According to r2SCAN, Sr2CuO2Cl2 (SCOC) (space group No. 139) has a volume per atom of 17.7 Å³ per atom. In experiments on it, the volume is 17.63 Å³/atom (diffraction).

At the PBE level, Pd(IO3)2 (palladium(II) iodate) (space group No. 61) shows a volume per atom of 17.5 Å³ per atom. When it is measured, the volume is 14.76 Å³/atom (293 K, diffraction).

According to PET-OMat (a learned potential that was trained on PBE), at its own relaxed structure and not DFT's, zinc-blende indium monophosphide (space group No. 216) has a volume per atom of 26.4 Å³ per atom. As measured, it has a volume of 25.41 Å³/atom (diffraction).

At the AM05 level, the Ni-Ti-Al compound Ni2TiAl (space group No. 225) shows a volume per atom of 12.4 Å³ per atom.

At the revTPSS level, Bi3(TeO6)(BO3) (space group P63) shows a volume per atom of 14.0 Å³ per atom. As measured, Bi3(TeO6)(BO3) (P63) has a volume of 13.97 Å³/atom (293 K, diffraction).

At the PBEsol level, tetragonal thallium monoselenide (space group No. 140) shows a volume per atom of 27.5 Å³ per atom. In experiments on TlSe (I4/mcm), the volume is 28.02 Å³/atom (diffraction).

At the MS2 level, B2 HfRu (space group No. 221) shows a volume per atom of 16.5 Å³ per atom. When it is measured, the volume is 16.77 Å³/atom (diffraction).

According to RPBE, K4Ge(P2S6)2 (space group No. 15) (remark: it relaxed far from the starting structure) has a volume per atom of 34.5 Å³ per atom. In experiments on K4Ge(P2S6)2 (C2/c), the volume is 25.91 Å³/atom (293 K, diffraction).

At the r²SCAN+D3 level, Sr4V2O4(Se2O5)(SeO3)4 (space group No. 43) shows a volume per atom of 14.6 Å³ per atom. In experiments on it, the volume is 14.90 Å³/atom (296 K, diffraction).

According to B3LYP, AuSe (space group C2/m) (remark: it relaxed far from the starting structure) has a volume per atom of 61.5 Å³ per atom. Measurements on AuSe (C2/m) find a volume of 23.02 Å³/atom (diffraction).

According to vdW-DF-cx, dimorphite (tetraarsenic trisulfide) has a volume per atom of 25.3 Å³ per atom. Measurements on As4S3 (Pnma) find a volume of 26.08 Å³/atom (diffraction).

According to HSEsol, the lithium ytterbium tungsten oxide LiYbW2O8 (space group No. 13) has a volume per atom of 11.7 Å³ per atom. Experimentally, LiYbW2O8 (P2/c) has a volume of 11.82 Å³/atom (diffraction).